Ba2CoO3I (space group Pmc21) by r²SCAN+U+rVV10 => volume 21.7 Å^3/atom
Pd4Sn7Bi (space group P-43m, No. 215) by DFT (r2SCAN) => volume 23.2 Å^3/atom
Si2O3Br2 (space group I41, No. 80) by r²SCAN+rVV10 => volume 20.1 Å^3/atom
CuTaMo2S6 (space group P63/mcm, No. 193) by r²SCAN+rVV10 => volume 16.9 Å^3/atom
CuBeP (space group P4/nmm) by HSEsol => volume 12.3 Å^3/atom
Ca2VCo2Ge5 (space group Ibam, No. 72), non-spin-polarized by DFT (r2SCAN) => volume 16.7 Å^3/atom
MnAuGe (space group P4/nmm, No. 129) by DFT (r2SCAN) => volume 17.6 Å^3/atom
Pd3Se2S4 (space group C2/c, No. 15) by DFT (r2SCAN) => volume 22.6 Å^3/atom
Tl3PO4 (space group P63) by DFT-PBE => volume 22.6 Å^3/atom
CaY3H6 (space group R-3m) by DFT (r2SCAN) => volume 14.3 Å^3/atom
Pb(SCN)Cl (space group Pnma, No. 62) by r²SCAN+rVV10 => volume 20.4 Å^3/atom; vs experiment: volume = 20.74 Å³/atom (293 K, diffraction)
VClF (space group Pmma, No. 51) by r²SCAN+U => volume 18.0 Å^3/atom